DFT results

monoclinic silicon(001) surface [C2/m], H-capped slab of thickness 12.5 Å; HSE06; z_max − z_min of the non-H nuclei in the slab 10.23 angstrom; shortest distance between non-H atoms 2.333 angstrom
tetragonal Cd₂Hg [I4/mmm]; HSE06; density of states N(E) averaged over approximately EF ± 0.2 eV 0.248 states/eV per atom; average vF 14.57 10⁵ m/s
TiPd2Au4 [C2/m]; MS-PBEl; density of states N(E) averaged over approximately EF ± 0.4 eV 0.484 states/eV per atom
Ba2UZnO6 [Fm-3m], neutral U-on-Ba antisite, 40-atom cell; HSE06 (remark: doubtful); computed largest gap near EF 1.871 eV
Nb2GaN [P63/mmc], neutral Nb-on-Ga antisite, 32-atom cell, from the pure elements; SevenNet-l3i5 (machine-learned potential); E_form 1.15 eV
trigonal N₄Nb₂TaV(112̄0) surface [P3m1], 5.8 Å thick layer; optPBE-vdW (remark: doubtful: it includes the strain energy of another functional's geometry); E_surf 3.02 J m⁻²
hexagonal GaMgSc [P6₃/mmc], neutral Ga on the Sc site (Ga_Sc), 36-site supercell; r²SCAN+D3(BJ)-ATM; density of states N(E) averaged over approximately EF ± 0.4 eV 0.356 states/eV per atom
CsVCl6 [C2/m], (010) surface, 17.2 Å film; HSE06; avg. NN distance rNN 2.414 angstrom; film thickness (nucleus to nucleus) 17.97 angstrom; minimum nearest-neighbour distance 2.203 angstrom
CsCl-type InPd; PBEsol; density of states N(E) averaged over approximately EF ± 0.4 eV 0.342 states/eV per atom
Ag6InAl [R-3], (11-20) surface, 11.5 Å film; LDA; density of states N(E) averaged over approximately EF ± 0.2 eV 0.276 states/eV per atom
rhombohedral Al₃In₂P₄Sb(112̄0) surface [R3m], 8.2 Å thick layer; HSE06; electron affinity χ 3.88 eV
orthorhombic Rh₂Sn(110) surface [Pnma], 6.7 Å thick layer; r2SCAN; density of states N(E) averaged over approximately EF ± 0.2 eV 0.886 states/eV per atom
stage-2 C₁₂Li, 2D sheet, 1 monolayer; LDA (remark: doubtful: it includes the strain energy of another functional's geometry); heat of formation -0.01 eV atom⁻¹
AlB2-type tungsten diboride [P6/mmm]; MACE-MPA-0 (machine-learned potential); volume 8.8 Å³/atom; vs experimental value: volume 8.03 Å³/atom (diffraction)
cubic Hf₂MoPd(110) surface [Fm3̄m], 4.6 Å thick layer; PBEsol; E_surf 2.09 J m⁻²
In3GaSe3S, neutral S-on-In antisite (next to 1 Ga and 3 Se) in a sheet, 32-atom cell; r2SCAN (remark: doubtful); computed largest gap near EF 1.100 eV
tetragonal BaGaInMg₂ [I4mm], neutral missing Mg atom (v_Mg), 25-site supercell; r2SCAN; average outward displacement of the defect's nearest neighbors 0.041 angstrom; maximum host-atom displacement 0.135 angstrom
orthorhombic Co₃FePd₃ [Imm2]; PBEsol; density of states N(E) averaged over approximately EF ± 0.2 eV 0.835 states/eV per atom; spin polarization around the Fermi energy -67.67 %; G_Hill 85.59 GPa; VRH-averaged elastic modulus E 226.1 GPa; highest spin moment of any atom 2.844 μB; Poisson's ratio (Voigt–Reuss–Hill average) 0.321
orthorhombic MgS₄SeZn₄ [Imm2]; PBEsol; speed of sound (shear waves, polycrystal) 2.682 km/s; Debye temperature derived from elastic moduli 327.0 K
orthorhombic Sr₅Tl₃ [Fmmm], neutral H in an interstitial position (Hᵢ), 32-site supercell; PBEsol; density of states N(E) averaged over approximately EF ± 0.4 eV 1.068 states/eV per atom
Ag3SiTe4 [I-42m], I substituting for Te, 1 in 16; PBEsol; density of states N(E) averaged over approximately EF ± 0.4 eV 0.426 states/eV per atom
tetragonal Ba₂O₉V₅ [P4/mmm]; LDA; density of states N(E) averaged over approximately EF ± 0.4 eV 0.402 states/eV per atom
hexagonal BiC₂GaSc₄ [P6̄m2]; PBEsol; lowest zone-center optical phonon frequency (negative if imaginary) 51.79 cm⁻¹
hexagonal Cu₂Nb [P6₃/mmc], neutral missing Cu atom (v_Cu) (site 1 of 2), 36-site supercell; r²SCAN+SOC; density of states N(E) averaged over approximately EF ± 0.4 eV 1.057 states/eV per atom
monoclinic Ag₆Ga₅Zn [C2/m], neutral missing Ga atom (v_Ga) (next to 6 Ag, 5 Ga and 1 Zn), 36 atoms per supercell, pure elements as reference; HSE06 (remark: doubtful: it includes the strain energy of another functional's geometry); E_form 0.43 eV
trigonal Cr₂Mo₃N₈W₃ [P3m1], Sb replacing Mo (Sb_Mo) (site 3 of 3), Sb doping level: 11.1%; PBEsol (remark: doubtful: a label or description may not fit the structure that was computed); average of the 6 shortest interatomic distances from the doping site 2.722 angstrom
monoclinic Mg₃Ni₄P₄ [C2/m], Al replacing Ni (Al_Ni), site fraction 1/12; LDA; density of states N(E) averaged over approximately EF ± 0.4 eV 0.387 states/eV per atom
Bi4SeS [P-3m1], Te substituting for Se, 1 in 6; r2SCAN; density of states N(E) averaged over approximately EF ± 0.4 eV 0.458 states/eV per atom
LaIr2SnSb [P4/nmm], (100) surface, 8.8 Å film; PBEsol; vacuum work function 4.06 eV
tetragonal Rh₅Zn(101) surface [P4/mmm], 10.5 Å thick layer; r2SCAN; avg. NN distance rNN 2.600 angstrom; film thickness (nucleus to nucleus) 9.414 angstrom; minimum nearest-neighbour distance 2.559 angstrom
Zr3Ti3NiSb2 [P31m]; LDA; density of states N(E) averaged over approximately EF ± 0.4 eV 1.059 states/eV per atom
orthorhombic Au₂MgScSi₂ [Amm2], Al replacing Si (Al_Si), site fraction 1/8; mBEEF (remark: doubtful: it includes the strain energy of another functional's geometry); ΔE_sub -0.04 eV